Q: What does r2SCAN give for Ba2NiRuO6 [Fm-3m]?
A: The largest atomic moment is 1.68 μB, the magnetisation is 0.36 T, the size of the spin polarisation at Fermi level is 100 % and the lead of parallel spins over the best other order is 12 meV per magnetic atom.

Q: What does r2SCAN+U give for Cr2VMoO8 [Imm2]?
A: The magnetic moment is 0.6 μB/atom.

Q: What does r2SCAN+rVV10 give for Mg3ZnS3Br2 [R3m] (spin-unpolarized)?
A: The volume is 21 Å³/atom.

Q: What does r2SCAN+rVV10 give for LuOBr (lutetium oxybromide) [Pmmn]?
A: The volume is 22 Å³/atom.
When LuOBr (P4/nmm) is measured, the volume is 19.73 Å³/atom (293 K, diffraction).

Task: estimate the r2SCAN+U+rVV10 result for CoWI5 [Ama2].
Answer: volume 39 Å³/atom

Task: estimate the r2SCAN+U result for Mn2SbO6 [P42/mnm].
Answer: largest atomic moment 3.17 μB, magnetisation 0.86 T, size of the spin polarisation at Fermi level 100 % and lead of parallel spins over the best other order 30.4 meV per magnetic atom

Task: estimate the r2SCAN+rVV10 result for FeH(OH)F2·H2O [Cm].
Answer: density 2.67 g/cm³ and cohesive energy 3.87 eV/atom

Q: What does r2SCAN give for NaCu2O2 [Pnma]?
A: The density is 5.12 g/cm³, the energy above competing phases is -35 meV/atom and the cohesive energy is 3.91 eV/atom.

Task: estimate the r2SCAN+U result for Li2Ni2Tc2O7 [C2/m].
Answer: largest atomic moment 1.66 μB, magnetisation 0.00 T and lead of parallel spins over the best other order -128 meV per magnetic atom

Task: estimate the r2SCAN+rVV10 result for ThI2Cl2 [Imma].
Answer: formation energy -2.0 eV/atom

Q: What does r2SCAN+rVV10 give for NaTl2SbTe4 [I-42m]?
A: The formation energy is -0.4 eV/atom.

Q: What does r2SCAN give for W5Os9Ga2B4 [Cmmm]?
A: The formation energy is -0.1 eV/atom.